{"formula": "Ga1 S3 Sr1", "sg": "No. 2", "xc": "DFT-r2SCAN", "magnetic moment per atom [μB per atom]": 0.00}
{"formula": "ScAlSe3", "sg": "Pnma", "case": "no spin", "xc": "r²SCAN+rVV10", "ΔE_f [eV atom⁻¹]": -1.45}
{"formula": "Ir2 O5 Sr1", "sg": "No. 12", "xc": "DFT-r2SCAN", "atomic volume [Å^3/atom]": 11.8}
{"formula": "Ge1 Ni2 Te5", "sg": "No. 6", "xc": "r²SCAN+rVV10", "magnetic moment per atom [μB per atom]": 0.00}
{"formula": "Ni4 Si3", "sg": "No. 139", "xc": "DFT-r2SCAN", "atomic volume [Å^3/atom]": 10.8}
{"formula": "Al4 Ba1 Li1 Ni2 O11", "sg": "No. 166", "xc": "DFT-r2SCAN", "ΔE_f [eV atom⁻¹]": -2.55}
{"formula": "PdInF5", "sg": "C2", "xc": "DFT-r2SCAN", "ΔE_f [eV atom⁻¹]": -2.19}
{"formula": "orthorhombic BeSiN2", "sg": "Pna21", "xc": "AFQMC on the volume (with the RPA's size correction and r²SCAN's curve)", "volume from auxiliary-field quantum Monte Carlo [Å^3/atom]": 8.37, "auxiliary-field QMC bulk modulus B [GPa]": 234, "lab value": "volume 8.36 Å³/atom (diffraction)"}
{"formula": "Ba1 Cu2 S2", "sg": "No. 141", "xc": "DFT-r2SCAN", "atomic volume [Å^3/atom]": 25.0, "lab value": "Ba1 Cu2 S2 (Pnma): volume 19.51 Å³/atom (diffraction)"}
{"formula": "Li4O(O2)", "sg": "Pnma", "xc": "DFT-r2SCAN", "ΔE_f [eV atom⁻¹]": -1.64}
{"formula": "ZnCr2Te4", "sg": "Fd-3m", "xc": "DFT-HSE06", "calculated electronic band gap [eV]": 0.28}
{"formula": "Ge1 H2 Mg1 O4", "sg": "No. 43", "xc": "HSE06+D3", "calculated E_g^dir [eV]": 5.28, "mass density [g/cm³]": 4.46, "E_compound − E_competing phases [meV per atom]": 24}
{"formula": "Fe1 Mn1 O3", "sg": "No. 9", "xc": "r²SCANh", "remark": "the magnetic order is undecided", "largest atomic magnetic moment [μB]": 3.85, "μ_0M_s [T]": 0.00, "FM stabilisation energy against the most favourable competing order [meV per magnetic atom]": -165}
{"formula": "Br2 F2 Na1 Tl1", "sg": "No. 166", "xc": "DFT-r2SCAN", "mass density [g/cm³]": 5.64, "E_compound − E_competing phases [meV per atom]": 125, "cohesive energy [eV atom⁻¹]": 2.85}
{"formula": "Ga1 In1 S3", "sg": "No. 9", "xc": "DFT-r2SCAN", "atomic volume [Å^3/atom]": 24.6}
{"formula": "Al1 Cs1 F1 O4 P1", "sg": "No. 143", "xc": "HSEsol", "atomic volume [Å^3/atom]": 16.9}